Relaxed structures from a DFT study of interstitial Mn in Y2O3 (Ia-3)

They can include metastable forms and reference structures, such as a clean host or a free molecule. Learned potentials proposed many of the starting structures, and made any amorphous part.

A periodic cell (MnO96Y64, charge +1, atomic moments summing to 3.9 μB), relaxed in r2SCAN:
161
Lattice="-10.6087 -10.6087 0 -10.6087 0 -10.6087 0 -10.6087 -10.6087" pbc="T T T"
O -12.107 -11.963 -20.168
O -14.883 -14.415 -19.842
O -17.283 -16.951 -19.724
Y -12.924 -10.59 -18.56
Y -13.631 -15.91 -18.549
Y -15.916 -13.245 -18.233
Y -10.61 -7.945 -18.224
O -17.282 -14.862 -17.419
O -14.536 -11.642 -17.403
O -9.235 -9.564 -17.408
O -16.943 -19.727 -17.304
O -14.862 -17.41 -17.302
O -11.647 -12.086 -17.288
O -19.722 -17.288 -16.959
O -14.413 -14.518 -16.964
O -12.101 -9.221 -16.953
Y -15.871 -15.908 -15.959
Y -13.253 -18.224 -15.916
Y -10.622 -15.9 -15.914
Y -18.572 -13.593 -15.949
Y -13.259 -12.901 -15.914
Y -10.615 -10.593 -15.904
Y -7.958 -8.322 -15.946
O -17.357 -17.325 -14.968
O -14.408 -19.844 -14.875
O -12.11 -14.523 -14.876
O -9.119 -11.973 -14.873
O -14.42 -9.228 -14.868
O -16.937 -14.43 -14.555
O -11.657 -17.395 -14.542
O -19.814 -14.906 -14.49
O -14.877 -12.104 -14.532
O -9.566 -9.092 -14.533
O -11.652 -6.786 -14.534
O -14.532 -16.954 -14.43
O -9.238 -14.86 -14.425
O -11.99 -11.644 -14.423
O -6.684 -9.566 -14.431
Y -15.894 -18.584 -13.624
Y -10.613 -13.252 -13.605
Y -18.156 -15.96 -13.495
Y -12.92 -15.902 -13.269
Y -13.606 -10.606 -13.268
Y -8.305 -10.599 -13.265
Y -2.986 -10.613 -13.265
Y -12.948 -5.287 -13.283
Y -10.612 -18.545 -12.92
Y -5.319 -13.25 -12.923
Y -15.907 -13.245 -12.92
Y -10.618 -7.949 -12.924
O -11.997 -20.149 -12.109
O -9.238 -16.94 -12.106
O -14.553 -14.869 -12.107
O -17.297 -11.625 -12.112
O -6.692 -11.638 -12.105
O -11.985 -9.555 -12.117
O -9.234 -6.254 -12.055
O -11.663 -14.408 -11.989
O -9.572 -12.085 -11.991
O -20.209 -12.011 -11.989
O -14.876 -9.12 -11.994
O -4.267 -9.107 -11.992
O -6.373 -6.792 -12.028
O -11.713 -3.839 -11.94
O -12.114 -17.278 -11.659
O -6.806 -14.527 -11.656
O -14.429 -11.986 -11.659
O -3.821 -11.97 -11.657
O -9.124 -9.198 -11.659
O -12.165 -6.713 -11.681
O -17.401 -14.517 -11.618
Mn -8.391 -4.813 -11.042
Y -10.639 -21.167 -10.611
Y -7.959 -18.204 -10.613
Y -10.615 -15.906 -10.611
Y -5.311 -15.905 -10.617
Y -13.266 -13.6 -10.609
Y -7.962 -12.911 -10.613
Y -18.585 -12.719 -10.615
Y -15.904 -10.591 -10.608
Y -10.613 -10.602 -10.613
Y -5.307 -10.604 -10.614
Y -13.288 -8.331 -10.608
Y -2.656 -8.295 -10.615
Y -7.935 -7.652 -10.574
Y -5.256 -5.35 -10.604
Y -13.3 -2.952 -10.603
Y -10.911 -5.399 -10.496
O -9.122 -14.528 -9.574
O -12.111 -11.976 -9.572
O -17.406 -9.22 -9.574
O -14.399 -6.675 -9.575
O -3.8 -6.689 -9.557
O -6.792 -9.241 -9.549
O -9.08 -3.894 -9.517
O -9.567 -17.396 -9.231
O -14.881 -14.43 -9.236
O -16.946 -12.065 -9.222
O -6.351 -12.097 -9.236
O -11.657 -9.105 -9.233
O -1.059 -9.089 -9.225
O -9.59 -6.786 -9.227
O -11.995 -14.86 -9.118
O -9.236 -11.639 -9.123
O -14.537 -9.568 -9.114
O -3.925 -9.57 -9.123
O -6.652 -6.383 -9.067
O -12.028 -4.206 -9.052
O -9.241 -0.996 -9.112
Y -10.611 -13.254 -8.312
Y -15.913 -7.951 -8.311
Y -5.284 -7.976 -8.271
Y -10.612 -2.61 -8.282
Y -8.298 -15.908 -7.967
Y -2.995 -5.299 -7.95
Y -18.208 -10.585 -7.944
Y -12.916 -10.611 -7.948
Y -7.618 -10.615 -7.949
Y -8.281 -5.339 -7.894
Y -10.616 -7.974 -7.596
Y -5.302 -2.649 -7.615
O -14.528 -11.656 -6.795
O -9.233 -9.575 -6.787
O -11.989 -6.348 -6.813
O -1.383 -6.346 -6.804
O -6.68 -4.255 -6.789
O -9.565 -14.411 -6.705
O -11.651 -12.104 -6.682
O -6.352 -9.118 -6.675
O -4.254 -6.795 -6.675
O -9.565 -3.811 -6.689
O -6.793 -11.981 -6.349
O -12.095 -9.241 -6.334
O -9.128 -6.691 -6.331
O -3.807 -3.922 -6.344
O -6.795 -1.375 -6.35
Y -10.62 -15.906 -5.331
Y -13.245 -12.922 -5.292
Y -15.906 -10.616 -5.307
Y -10.607 -10.636 -5.286
Y -5.305 -10.6 -5.302
Y -7.959 -8.304 -5.297
Y -2.652 -7.611 -5.301
Y -5.306 -5.3 -5.302
Y -7.96 -2.985 -5.301
O -6.802 -6.677 -4.267
O -9.106 -12.007 -4.241
O -1.476 -3.926 -4.244
O -9.579 -9.113 -3.929
O -6.353 -3.803 -3.929
O -4.254 -1.493 -3.929
O -11.967 -11.681 -3.778
O -6.686 -9.56 -3.813
O -3.935 -6.345 -3.815
Y -5.312 -7.951 -3.001
Y -10.567 -13.31 -2.938
Y -8.322 -10.573 -2.666
Y -7.618 -5.297 -2.656
O -3.945 -4.244 -1.498
O -6.348 -6.791 -1.385
O -9.122 -9.201 -1.042

A periodic cell (MnO96Y64, charge -1, atomic moments summing to 2.3 μB), relaxed in r2SCAN:
161
Lattice="-10.6087 -10.6087 0 -10.6087 0 -10.6087 0 -10.6087 -10.6087" pbc="T T T"
Y -10.662 -10.63 -21.171
O -12.136 -12.004 -20.137
O -14.846 -14.392 -19.829
O -17.261 -16.918 -19.685
Y -13.599 -15.906 -18.562
Y -12.93 -10.604 -18.548
Y -10.543 -7.997 -18.283
Y -15.912 -13.259 -18.218
O -17.291 -14.859 -17.401
O -14.537 -11.663 -17.413
O -14.854 -17.401 -17.28
O -11.66 -12.108 -17.273
O -9.223 -9.586 -17.32
O -16.944 -19.713 -17.243
O -19.705 -17.295 -16.959
O -14.422 -14.538 -16.951
O -12.091 -9.235 -16.953
Y -13.26 -18.22 -15.913
Y -15.919 -15.918 -15.919
Y -18.564 -13.611 -15.911
Y -13.26 -12.923 -15.913
Y -10.617 -10.606 -15.898
Y -5.298 -10.603 -15.902
Y -7.954 -8.299 -15.891
O -14.411 -19.834 -14.861
O -17.401 -17.287 -14.858
O -12.099 -14.538 -14.875
O -9.111 -11.989 -14.865
O -14.429 -9.235 -14.872
O -14.861 -12.108 -14.553
O -11.667 -17.401 -14.545
O -16.953 -14.433 -14.545
O -9.564 -9.117 -14.51
O -11.651 -6.803 -14.537
O -14.536 -16.948 -14.422
O -19.841 -14.882 -14.431
O -9.229 -14.858 -14.424
O -11.983 -11.663 -14.412
O -6.676 -9.565 -14.398
Y -15.911 -18.56 -13.6
Y -10.609 -13.259 -13.608
Y -18.224 -15.906 -13.254
Y -12.921 -15.906 -13.264
Y -13.591 -10.604 -13.278
Y -8.301 -10.607 -13.257
Y -2.997 -10.609 -13.255
Y -12.927 -5.314 -13.268
Y -10.643 -18.57 -12.944
Y -15.895 -13.29 -12.94
Y -5.3 -13.249 -12.914
Y -10.607 -7.955 -12.913
O -17.256 -11.741 -12.187
O -12.033 -20.162 -12.092
O -9.26 -16.917 -12.14
O -14.529 -14.893 -12.088
O -6.679 -11.641 -12.103
O -11.966 -9.57 -12.107
O -9.226 -6.352 -12.105
O -11.675 -14.391 -11.996
O -20.196 -12.138 -11.994
O -9.565 -12.102 -11.99
O -14.802 -9.117 -11.993
O -4.28 -9.115 -11.984
O -6.344 -6.799 -11.983
O -11.657 -3.817 -11.998
O -12.116 -17.279 -11.661
O -17.404 -14.552 -11.652
O -14.384 -12.004 -11.689
O -12.095 -6.678 -11.657
O -6.793 -14.498 -11.641
O -3.811 -11.981 -11.647
O -9.109 -9.23 -11.645
Y -15.857 -10.631 -10.654
Y -7.957 -17.92 -10.609
Y -10.642 -15.869 -10.615
Y -5.27 -15.869 -10.602
Y -13.272 -13.601 -10.603
Y -18.564 -12.892 -10.608
Y -7.956 -12.9 -10.608
Y -10.605 -10.605 -10.612
Y -5.307 -10.605 -10.605
Mn -18.563 -9.727 -10.608
Y -13.242 -8.293 -10.61
Y -2.669 -8.293 -10.606
Y -7.956 -7.61 -10.609
Y -10.599 -5.294 -10.619
Y -5.313 -5.293 -10.598
Y -13.248 -2.992 -10.613
O -9.119 -14.498 -9.575
O -12.101 -11.981 -9.57
O -6.803 -9.23 -9.572
O -14.405 -6.67 -9.556
O -3.816 -6.678 -9.56
O -9.118 -3.943 -9.565
O -17.239 -9.315 -9.4
O -9.643 -17.251 -9.2
O -14.863 -14.426 -9.219
O -16.933 -12.139 -9.223
O -6.347 -12.102 -9.227
O -11.632 -9.115 -9.233
O -1.11 -9.117 -9.223
O -9.567 -6.799 -9.233
O -11.995 -14.846 -9.114
O -9.233 -11.641 -9.114
O -14.486 -9.553 -9.124
O -3.946 -9.57 -9.11
O -6.685 -6.352 -9.111
O -11.992 -4.284 -9.129
O -9.264 -1.132 -9.03
Y -10.612 -13.249 -8.303
Y -15.878 -7.962 -8.273
Y -5.305 -7.955 -8.304
Y -10.626 -2.682 -8.276
Y -12.914 -10.608 -7.962
Y -7.611 -10.607 -7.959
Y -8.296 -5.297 -7.963
Y -8.321 -15.878 -7.941
Y -18.26 -10.641 -7.883
Y -2.984 -5.315 -7.949
Y -10.609 -7.951 -7.616
Y -5.303 -2.657 -7.607
O -14.53 -11.649 -6.791
O -9.236 -9.565 -6.819
O -1.365 -6.371 -6.814
O -11.985 -6.339 -6.795
O -6.679 -4.273 -6.786
O -9.571 -14.412 -6.682
O -11.655 -12.102 -6.685
O -6.348 -9.117 -6.707
O -4.261 -6.803 -6.68
O -9.568 -3.824 -6.672
O -6.8 -11.989 -6.352
O -12.109 -9.225 -6.355
O -9.12 -6.678 -6.359
O -3.805 -3.939 -6.338
O -6.777 -1.394 -6.306
Y -13.26 -12.922 -5.304
Y -10.613 -10.604 -5.314
Y -5.295 -10.605 -5.318
Y -7.958 -8.299 -5.325
Y -2.651 -7.621 -5.304
Y -10.601 -5.309 -5.298
Y -5.295 -5.326 -5.287
Y -0.007 -5.326 -5.32
Y -7.957 -3.002 -5.306
O -9.134 -12.002 -4.302
O -6.815 -6.686 -4.258
O -1.497 -3.939 -4.27
O -9.577 -9.105 -3.973
O -6.689 -9.586 -3.896
O -6.34 -3.803 -3.926
O -4.257 -1.494 -3.923
O -11.991 -11.649 -3.817
O -3.938 -6.371 -3.794
Y -10.608 -13.265 -3.001
Y -5.368 -7.997 -2.934
Y -8.261 -10.641 -2.724
Y -7.59 -5.269 -2.667
O -3.917 -4.238 -1.495
O -6.269 -6.642 -1.408
O -9.279 -9.312 -1.206

A periodic cell (MnO96Y64, charge -3, atomic moments summing to 3.2 μB), relaxed in r2SCAN:
161
Lattice="-10.6087 -10.6087 0 -10.6087 0 -10.6087 0 -10.6087 -10.6087" pbc="T T T"
O -12.151 -11.98 -20.192
O -14.887 -14.425 -19.84
O -17.299 -16.962 -19.7
Y -13.606 -15.905 -18.569
Y -12.908 -10.612 -18.564
Mn -9.617 -10.611 -18.566
Y -10.62 -7.945 -18.295
Y -15.924 -13.257 -18.226
O -17.301 -14.862 -17.397
O -14.589 -11.651 -17.406
O -14.859 -17.397 -17.292
O -16.903 -19.685 -17.25
O -11.838 -12.235 -17.249
O -9.312 -9.404 -17.212
O -14.454 -14.553 -16.959
O -19.712 -17.247 -16.946
O -12.148 -9.244 -16.936
Y -13.264 -18.223 -15.913
Y -15.931 -15.925 -15.923
Y -18.571 -13.601 -15.912
Y -13.324 -12.961 -15.881
Y -10.62 -10.71 -15.923
Y -7.974 -8.278 -15.872
O -12.119 -14.567 -14.857
O -14.439 -9.222 -14.87
O -14.385 -19.829 -14.831
O -17.406 -17.285 -14.85
O -9.122 -12.006 -14.781
O -11.676 -17.418 -14.536
O -16.954 -14.426 -14.539
O -14.916 -12.075 -14.524
O -9.556 -9.138 -14.483
O -11.655 -6.796 -14.531
O -14.548 -16.953 -14.428
O -19.84 -14.868 -14.418
O -9.245 -14.876 -14.43
O -12.014 -11.713 -14.387
O -6.67 -9.561 -14.403
Y -15.914 -18.564 -13.59
Y -10.614 -13.282 -13.588
Y -18.234 -15.916 -13.259
Y -12.941 -15.917 -13.257
Y -13.591 -10.602 -13.286
Y -12.929 -5.309 -13.26
Y -8.301 -10.614 -13.249
Y -2.983 -10.62 -13.234
Y -10.613 -18.55 -12.933
Y -15.916 -13.265 -12.928
Y -5.32 -13.275 -12.933
Y -10.609 -7.967 -12.927
O -12.014 -20.12 -12.132
O -9.245 -16.956 -12.087
O -14.548 -14.874 -12.097
O -17.28 -11.661 -12.115
O -6.688 -11.668 -12.097
O -11.981 -9.572 -12.099
O -9.233 -6.356 -12.103
O -11.674 -14.414 -11.984
O -20.168 -12.082 -12.038
O -9.577 -12.113 -11.961
O -4.309 -9.151 -11.996
O -14.836 -9.114 -12.002
O -6.351 -6.801 -11.982
O -11.659 -3.817 -11.991
O -12.115 -17.266 -11.661
O -17.405 -14.548 -11.671
O -6.811 -14.541 -11.652
O -14.384 -12.001 -11.689
O -3.829 -12.002 -11.65
O -12.102 -6.685 -11.656
O -9.123 -9.238 -11.63
Y -15.858 -10.618 -10.651
Y -10.619 -21.121 -10.599
Y -10.61 -15.9 -10.621
Y -5.335 -15.931 -10.617
Y -13.264 -13.608 -10.606
Y -18.584 -12.948 -10.647
Y -7.963 -12.922 -10.606
Y -10.609 -10.616 -10.608
Y -5.31 -10.626 -10.598
Y -13.243 -8.297 -10.615
Y -2.716 -8.262 -10.639
Y -7.965 -7.623 -10.606
Y -10.612 -5.302 -10.603
Y -5.319 -5.302 -10.6
Y -13.26 -2.993 -10.599
Y -8.023 -18.321 -10.506
O -17.204 -9.187 -9.669
O -9.125 -14.508 -9.566
O -12.102 -11.994 -9.566
O -6.817 -9.24 -9.568
O -14.416 -6.68 -9.575
O -3.843 -6.671 -9.558
O -9.104 -3.976 -9.573
O -16.903 -12.145 -9.27
O -1.228 -8.991 -9.269
O -9.314 -1.211 -9.31
O -9.602 -17.3 -9.222
O -14.859 -14.435 -9.229
O -6.367 -12.109 -9.225
O -11.636 -9.12 -9.233
O -9.575 -6.815 -9.232
O -11.994 -14.871 -9.116
O -9.24 -11.649 -9.11
O -14.485 -9.575 -9.121
O -3.98 -9.574 -9.114
O -6.692 -6.364 -9.123
O -12.005 -4.289 -9.129
Y -10.614 -13.265 -8.297
Y -5.315 -7.965 -8.292
Y -15.873 -7.941 -8.319
Y -10.619 -2.67 -8.224
Y -8.306 -15.9 -7.955
Y -17.875 -10.612 -7.956
Y -12.903 -10.612 -7.957
Y -7.628 -10.611 -7.956
Y -8.303 -5.323 -7.955
Y -2.996 -5.316 -7.95
Y -10.613 -7.958 -7.613
Y -5.265 -2.674 -7.594
O -14.487 -11.643 -6.786
O -9.24 -9.575 -6.802
O -11.995 -6.354 -6.797
O -1.397 -6.327 -6.783
O -6.69 -4.262 -6.817
O -9.574 -14.406 -6.678
O -11.636 -12.103 -6.678
O -6.367 -9.117 -6.686
O -4.278 -6.797 -6.679
O -9.603 -3.922 -6.689
O -6.819 -11.985 -6.346
O -12.104 -9.229 -6.346
O -9.128 -6.715 -6.343
O -3.808 -3.933 -6.335
O -6.597 -1.427 -6.241
Y -8.021 -2.905 -5.404
Y -13.244 -12.925 -5.299
Y -15.859 -10.606 -5.258
Y -10.611 -10.607 -5.302
Y -5.311 -10.599 -5.312
Y -7.961 -8.3 -5.305
Y -2.651 -7.624 -5.31
Y -10.612 -5.322 -5.29
Y -5.336 -5.293 -5.295
Y -0.005 -5.31 -5.309
O -9.125 -11.986 -4.283
O -6.811 -6.684 -4.256
O -1.495 -3.929 -4.255
O -9.578 -9.11 -3.951
O -6.376 -3.802 -3.937
O -4.228 -1.501 -3.908
O -11.982 -11.653 -3.809
O -6.688 -9.555 -3.815
O -3.943 -6.342 -3.808
Y -10.607 -13.258 -2.986
Y -5.319 -7.948 -2.977
Y -8.301 -10.611 -2.664
Y -7.637 -5.308 -2.651
O -3.943 -4.272 -1.496
O -6.375 -6.813 -1.363
O -9.122 -9.217 -1.133

A periodic cell (MnO96Y64, charge -2, atomic moments summing to 2.8 μB), relaxed in r2SCAN:
161
Lattice="-10.6087 -10.6087 0 -10.6087 0 -10.6087 0 -10.6087 -10.6087" pbc="T T T"
O -12.144 -11.983 -20.194
O -14.883 -14.427 -19.839
O -17.294 -16.961 -19.701
Y -13.605 -15.907 -18.568
Y -12.902 -10.612 -18.567
Mn -9.609 -10.614 -18.566
Y -10.616 -7.945 -18.296
Y -15.919 -13.257 -18.223
O -17.297 -14.862 -17.4
O -14.585 -11.65 -17.407
O -16.895 -19.686 -17.252
O -14.856 -17.4 -17.291
O -11.832 -12.232 -17.254
O -9.307 -9.402 -17.215
O -14.449 -14.555 -16.957
O -19.704 -17.245 -16.944
O -12.144 -9.242 -16.94
Y -13.258 -18.22 -15.914
Y -15.926 -15.925 -15.924
Y -18.566 -13.605 -15.915
Y -13.318 -12.959 -15.883
Y -10.612 -10.709 -15.923
Y -7.965 -8.283 -15.875
O -17.402 -17.285 -14.851
O -12.115 -14.569 -14.862
O -14.432 -9.223 -14.873
O -14.378 -19.83 -14.835
O -9.115 -12.008 -14.778
O -11.67 -17.419 -14.539
O -16.949 -14.423 -14.541
O -14.914 -12.078 -14.527
O -9.544 -9.133 -14.482
O -11.648 -6.799 -14.533
O -14.543 -16.954 -14.425
O -19.833 -14.867 -14.415
O -9.241 -14.88 -14.432
O -12.009 -11.713 -14.389
O -6.663 -9.565 -14.402
Y -15.909 -18.568 -13.6
Y -10.61 -13.283 -13.592
Y -18.22 -15.917 -13.263
Y -12.93 -15.916 -13.263
Y -13.59 -10.607 -13.289
Y -12.918 -5.308 -13.263
Y -8.299 -10.615 -13.248
Y -2.981 -10.619 -13.236
Y -10.61 -18.55 -12.933
Y -15.909 -13.266 -12.925
Y -5.316 -13.275 -12.93
Y -10.602 -7.971 -12.922
O -12.009 -20.12 -12.136
O -9.241 -16.954 -12.092
O -14.544 -14.879 -12.1
O -17.272 -11.66 -12.124
O -6.684 -11.669 -12.098
O -11.977 -9.574 -12.104
O -9.224 -6.358 -12.11
O -11.67 -14.414 -11.986
O -20.153 -12.091 -12.044
O -9.576 -12.116 -11.96
O -14.831 -9.113 -12.006
O -4.305 -9.147 -11.999
O -6.34 -6.801 -11.983
O -11.648 -3.818 -11.993
O -12.115 -17.265 -11.664
O -17.403 -14.548 -11.675
O -6.808 -14.54 -11.651
O -14.378 -12.003 -11.689
O -3.823 -12.001 -11.651
O -12.101 -6.688 -11.659
O -9.117 -9.24 -11.627
Y -15.853 -10.618 -10.656
Y -10.612 -21.124 -10.602
Y -10.606 -15.9 -10.622
Y -13.258 -13.614 -10.611
Y -18.574 -12.941 -10.65
Y -7.959 -12.917 -10.607
Y -10.606 -10.617 -10.61
Y -5.306 -10.625 -10.601
Y -13.239 -8.306 -10.615
Y -2.709 -8.265 -10.642
Y -7.958 -7.62 -10.61
Y -10.608 -5.306 -10.605
Y -5.318 -5.299 -10.6
Y -13.255 -2.997 -10.601
Y -8.018 -18.317 -10.511
O -17.198 -9.187 -9.674
O -9.12 -14.507 -9.567
O -12.102 -11.994 -9.567
O -6.817 -9.241 -9.569
O -14.408 -6.682 -9.575
O -3.841 -6.67 -9.568
O -9.096 -3.979 -9.582
O -16.894 -12.147 -9.273
O -1.223 -8.991 -9.271
O -9.307 -1.214 -9.311
O -9.598 -17.299 -9.225
O -14.855 -14.433 -9.233
O -6.363 -12.111 -9.226
O -11.632 -9.118 -9.235
O -9.571 -6.823 -9.236
O -11.991 -14.866 -9.114
O -9.236 -11.647 -9.109
O -14.481 -9.58 -9.122
O -3.977 -9.575 -9.117
O -6.688 -6.363 -9.124
O -12 -4.297 -9.13
Y -10.608 -13.263 -8.305
Y -5.31 -7.968 -8.302
Y -15.867 -7.941 -8.326
Y -10.616 -2.672 -8.229
Y -8.306 -15.899 -7.957
Y -17.865 -10.613 -7.958
Y -12.892 -10.613 -7.958
Y -7.619 -10.613 -7.958
Y -8.306 -5.325 -7.96
Y -2.996 -5.319 -7.957
Y -10.609 -7.962 -7.611
Y -5.259 -2.676 -7.59
O -14.48 -11.645 -6.794
O -9.237 -9.579 -6.808
O -11.991 -6.359 -6.802
O -1.391 -6.319 -6.786
O -6.686 -4.264 -6.824
O -9.57 -14.403 -6.68
O -11.632 -12.107 -6.68
O -6.363 -9.113 -6.69
O -4.275 -6.798 -6.686
O -9.599 -3.926 -6.692
O -6.816 -11.984 -6.347
O -12.102 -9.231 -6.348
O -9.119 -6.719 -6.349
O -3.798 -3.934 -6.341
O -6.59 -1.429 -6.242
Y -8.019 -2.907 -5.407
Y -10.607 -15.919 -5.311
Y -13.239 -12.92 -5.301
Y -15.852 -10.607 -5.261
Y -10.606 -10.608 -5.306
Y -5.306 -10.599 -5.315
Y -7.959 -8.309 -5.308
Y -2.646 -7.619 -5.316
Y -10.606 -5.326 -5.294
Y -5.331 -5.292 -5.297
O -9.116 -11.985 -4.289
O -6.808 -6.685 -4.265
O -1.491 -3.929 -4.259
O -9.577 -9.11 -3.956
O -6.365 -3.805 -3.937
O -4.222 -1.503 -3.91
O -11.977 -11.651 -3.812
O -6.684 -9.556 -3.818
O -3.937 -6.342 -3.809
Y -10.602 -13.255 -2.994
Y -5.316 -7.95 -2.986
Y -8.299 -10.61 -2.668
Y -7.628 -5.308 -2.654
O -3.937 -4.275 -1.499
O -6.365 -6.812 -1.369
O -9.115 -9.217 -1.138
Y -5.331 -5.324 -0.011

A periodic cell (MnO96Y64, atomic moments summing to 2.9 μB), relaxed in r2SCAN:
161
Lattice="-10.6087 -10.6087 0 -10.6087 0 -10.6087 0 -10.6087 -10.6087" pbc="T T T"
O -12.093 -11.985 -20.182
O -14.862 -14.416 -19.848
O -17.289 -16.941 -19.741
Y -13.596 -15.914 -18.576
Y -12.911 -10.61 -18.57
Y -15.905 -13.266 -18.234
Y -10.602 -7.962 -18.221
O -17.282 -14.878 -17.412
O -14.533 -11.655 -17.429
O -9.229 -9.566 -17.413
O -16.956 -19.723 -17.285
O -14.862 -17.4 -17.289
O -11.646 -12.104 -17.307
O -19.719 -17.294 -16.956
O -14.415 -14.54 -16.965
O -12.097 -9.234 -16.952
Y -13.256 -18.213 -15.914
Y -21.212 -15.915 -15.913
Y -15.905 -15.914 -15.92
Y -10.596 -15.898 -15.912
Y -18.557 -13.609 -15.917
Y -13.257 -12.923 -15.934
Y -10.596 -10.616 -15.926
Y -5.305 -10.613 -15.907
Y -7.951 -8.3 -15.917
O -14.413 -19.84 -14.879
O -17.399 -17.294 -14.878
O -12.1 -14.532 -14.871
O -9.113 -11.99 -14.872
O -14.44 -9.208 -14.919
O -16.959 -14.427 -14.552
O -14.871 -12.098 -14.585
O -11.637 -17.411 -14.54
O -11.983 -11.646 -14.46
O -9.555 -9.118 -14.549
O -11.649 -6.794 -14.543
O -14.527 -16.965 -14.432
O -19.834 -14.875 -14.423
O -9.232 -14.856 -14.412
O -6.673 -9.564 -14.422
Y -15.906 -18.572 -13.612
Y -10.621 -13.244 -13.584
Y -13.579 -10.545 -13.372
Y -12.89 -15.95 -13.295
Y -18.224 -15.922 -13.273
Y -8.285 -10.615 -13.28
Y -2.988 -10.607 -13.264
Y -12.914 -5.306 -13.257
Y -15.938 -13.266 -12.955
Y -10.599 -18.579 -12.919
Y -5.297 -13.259 -12.919
Y -10.594 -7.931 -12.939
O -11.954 -9.508 -12.156
O -11.975 -20.18 -12.106
O -9.215 -16.97 -12.11
O -14.564 -14.931 -12.139
O -17.31 -11.66 -12.098
O -6.67 -11.651 -12.11
O -9.223 -6.332 -12.095
O -11.615 -14.501 -12.002
O -20.177 -12.102 -11.986
O -9.54 -12.088 -11.984
O -14.882 -9.095 -12.004
O -4.253 -9.114 -11.994
O -6.361 -6.819 -11.998
O -11.644 -3.811 -11.985
O -14.511 -11.957 -11.832
O -17.409 -14.543 -11.669
O -6.79 -14.536 -11.66
O -3.801 -11.983 -11.654
O -9.076 -9.213 -11.682
O -12.091 -6.674 -11.653
O -12.089 -17.305 -11.648
Y -7.941 -18.221 -10.616
Y -10.557 -15.951 -10.613
Y -13.269 -13.966 -10.601
Y -18.569 -12.925 -10.612
Y -7.939 -12.925 -10.614
Mn -13.242 -11.469 -10.622
Y -21.209 -10.609 -10.609
Y -15.976 -10.568 -10.596
Y -5.298 -10.611 -10.615
Y -10.502 -10.544 -10.604
Y -13.256 -8.315 -10.608
Y -2.644 -8.308 -10.613
Y -7.955 -7.609 -10.607
Y -5.347 -5.352 -10.614
Y -15.898 -5.308 -10.618
Y -10.609 -5.308 -10.605
Y -13.255 -2.992 -10.611
O -9.101 -14.541 -9.557
O -6.797 -9.234 -9.573
O -14.415 -6.662 -9.572
O -3.81 -6.701 -9.576
O -9.108 -3.93 -9.562
O -17.425 -9.22 -9.548
O -11.956 -11.949 -9.428
O -9.544 -17.426 -9.229
O -14.916 -14.525 -9.212
O -16.982 -12.097 -9.233
O -6.328 -12.105 -9.241
O -11.624 -9.088 -9.215
O -1.037 -9.115 -9.23
O -9.557 -6.794 -9.224
O -11.953 -14.926 -9.078
O -9.186 -11.657 -9.119
O -3.922 -9.571 -9.118
O -6.688 -6.364 -9.114
O -11.982 -4.257 -9.116
O -9.23 -1.045 -9.115
O -14.55 -9.49 -9.048
Y -10.569 -13.267 -8.271
Y -5.302 -7.972 -8.305
Y -15.916 -7.933 -8.284
Y -10.604 -2.652 -8.306
Y -8.287 -15.923 -7.955
Y -7.598 -10.611 -7.959
Y -8.289 -5.298 -7.952
Y -18.226 -10.609 -7.948
Y -12.935 -10.559 -7.867
Y -3.013 -5.346 -7.923
Y -10.594 -7.946 -7.601
Y -5.271 -2.631 -7.643
O -14.524 -11.644 -6.753
O -9.219 -9.567 -6.798
O -1.374 -6.359 -6.79
O -11.979 -6.338 -6.793
O -6.669 -4.242 -6.811
O -9.548 -14.428 -6.673
O -6.346 -9.113 -6.689
O -4.266 -6.803 -6.684
O -9.557 -3.805 -6.684
O -11.639 -12.102 -6.647
O -6.798 -11.994 -6.357
O -6.788 -1.379 -6.352
O -12.075 -9.213 -6.307
O -9.104 -6.671 -6.34
O -3.8 -3.924 -6.348
Y -13.251 -12.924 -5.292
Y -10.589 -10.614 -5.293
Y -5.312 -10.613 -5.327
Y -7.95 -8.299 -5.307
Y -2.647 -7.603 -5.31
Y -5.307 -5.291 -5.309
Y -7.949 -2.991 -5.306
O -9.099 -11.992 -4.257
O -6.799 -6.672 -4.269
O -1.484 -3.932 -4.256
O -9.554 -9.114 -3.926
O -6.342 -3.806 -3.931
O -4.254 -1.492 -3.917
O -11.975 -11.656 -3.796
O -6.68 -9.567 -3.817
O -3.923 -6.338 -3.819
Y -10.601 -13.265 -2.992
Y -5.309 -7.944 -3.007
Y -8.294 -10.611 -2.653
Y -7.61 -5.294 -2.657
O -3.917 -4.253 -1.5
O -6.345 -6.792 -1.388
O -9.104 -9.233 -1.046
